| compound | symmetry | system | method | remark | result | experiment |
|---|---|---|---|---|---|---|
| Al3GaN4 | Pm-3m | - | DFT-PBEsol | - | volume per atom 8.6 Å3/atom | - |
| olivine NaMnPO4 | Pnma | - | PBE+U | - | formation energy from the elements -2.58 eV per atom | - |
| Ge₃Si₃N₈ | R3 | -1.5% uniaxial strain along [0001] | DFT-PBEsol | - | directionally averaged hole effective mass (harmonic mean) 1.351 m_0; E(ε) − E(0) 3.262 meV/atom; σ_uniaxial (tensile > 0) -6.532 GPa | - |
| TaNb₂BiO₁₀ | Amm2 | - | optB88-vdW | - | conduction-band effective mass 1.01 m_0 | - |
| TiMo₂TaTe₈ | Pmm2 | - | DFT-r2SCAN | doubtful: it includes the strain energy of another functional's geometry | formation energy from the elements -0.40 eV per atom | - |
| Hf₂CN | P4/mmm | - | SevenNet-l3i5 (machine-learned potential) | - | formation energy from the elements -1.46 eV per atom | - |
| vacancy-ordered double perovskite rubidium hexachlorotellurate | - | -1.2% biaxial strain in the (001) plane | GLLB-SC | - | conduction-band effective mass 0.77 m_0 | - |
| zinc-blende CdTe | F-43m | - | PET-OMat-S+D3(BJ) (machine-learned potential) | - | bulk elastic modulus 38 GPa | bulk modulus = 42 GPa (zincblende) |
| PtPdTe2S2 | Pm | -0.8% biaxial strain in the (001) plane | rev-vdW-DF2 | - | average DOS within approximately ±0.2 eV of the Fermi level 0.366 states/eV per atom; E(ε) − E(0) 0.970 meV/atom; ⟨σ_∥⟩ (tension positive) -0.933 GPa | - |
| SnSiGe₂ | R3m | +1% biaxial strain in the (10-10) plane | PET-OMat-S (machine-learned potential) | - | volume per atom 26.2 Å3/atom | - |
| W₂S₃Se | - | 2D slab, +2% uniaxial strain along a shortest lattice vector | DFT-PBE | doubtful | E_vac − E_CBM 3.73 eV | - |
| La₂Pt₃Pd₃ | P4̄m2 | -1% biaxial strain in the (100) plane | PW91 | doubtful | average DOS within approximately ±0.2 eV of the Fermi level 0.430 states/eV per atom | - |
| Fe2TeO6 | P42/mnm | no spin | DFT-PBEsol | - | average DOS within approximately ±0.4 eV of the Fermi level 0.692 states/eV per atom | - |
| YBiAl₂O₆ | R32 | - | DFT-PBEsol | - | directionally averaged hole effective mass (harmonic mean) 1.260 m_0 | - |
| WSSe | - | 2D slab, +0.8% biaxial strain in its plane | CHGNet 0.3.0 (machine-learned potential) | - | E(ε) − E(0) 1.542 meV/atom; avg. in-plane σ_2D (tension > 0) 0.934 N/m | - |
| IrCoNiAl3 | P4mm | - | PET-OMat-S (machine-learned potential) | - | formation energy from the elements -0.73 eV per atom | - |
| Sr₂PdO₃ | Immm | +1.2% biaxial strain in the (001) plane | DFT-r2SCAN | without LO-TO splitting | highest phonon wavenumber at q = 0 (without LO–TO splitting) 577 cm^-1 | - |
| cubic BaTiO3 | Pm-3m | at 4 GPa | DFT-r2SCAN | - | longitudinal wave velocity of the polycrystalline aggregate 7.689 km s⁻¹; polycrystalline transverse sound velocity 4.514 km s⁻¹; Θ_D (elastic) 642.3 K | BaTiO3 (P4mm) at ambient pressure: longitudinal speed of sound = 5.65 km/s (density 5.5 g/cm3), transverse speed of sound = 3.16 km/s (ceramic, poled, 90° cut to poling axis) |
| CoNiCu₂ | Pmm2 | +1.5% uniaxial strain along [001], other dimensions held | DFT-PBE | - | average DOS within approximately ±0.2 eV of the Fermi level 0.998 states/eV per atom; mean Fermi speed 2.595 10⁵ m/s; DOS spin polarization near E_F -61.15 %; max. atomic spin moment m_s 1.681 Bohr magnetons; E(ε) − E(0) 1.701 meV/atom; σ_uniaxial (tensile > 0) 4.100 GPa | - |
| Bi₂RuFeO₆ | R3 | - | DFT-PBEsol | - | magnetization M 0.39 μ_B/atom | - |
| Mg₃SbH₃ | Pm3̄m | - | DFT-HSE06 | - | calculated direct gap E_g,dir 2.334 eV | - |
| Zn₂Al₂O₅ | P6₃/mmc | - | DFT-PBE | - | conduction-band effective mass 0.29 m_0 | - |
| Mo₂TaS₅Se | - | 2D slab | DFT-PBE | doubtful | workfunction 5.59 eV | - |
| TaSi4CGe4 | Imm2 | - | DFT-PBE | - | volume per atom 19.8 Å3/atom | - |
| Hf2Te3S3 | - | sheet, +1% biaxial strain in its plane | DFT-PBEsol | - | average DOS within approximately ±0.2 eV of the Fermi level 0.214 states/eV per atom; E(ε) − E(0) 1.033 meV/atom; avg. in-plane σ_2D (tension > 0) 0.676 N/m | - |
| Sn₂SeTe | P4/mmm | - | DFT-PBEsol | - | volume per atom 28.7 Å3/atom | - |
| Sc4InN5 | R-3m | -2% biaxial strain in the (0001) plane | DFT-PBE | - | volume per atom 11.5 Å3/atom | - |
| CsTlF₂ | P4/mmm | - | DFT-PBE | - | formation energy from the elements -2.14 eV per atom | - |
| V₅B₂Si | I4/mcm | -1.2% uniaxial strain along [100] | WC | - | average DOS within approximately ±0.4 eV of the Fermi level 0.470 states/eV per atom | - |
| Ag₂LiScCl₆ | Fm3̄m | - | DFT-r2SCAN | - | volume per atom 23.0 Å3/atom | - |
| Cu₂ZnZrSe₄ | I4̄2m | - | DFT-PBEsol | - | formation energy from the elements -0.59 eV per atom | - |
| cubic HfO2 | Fm-3m | - | DFT-PBE | - | calculated direct gap E_g,dir 3.926 eV | HfO2 (monoclinic, P21/c): smallest direct gap = 5.61 eV (powder, 300 K, diffuse reflectance) |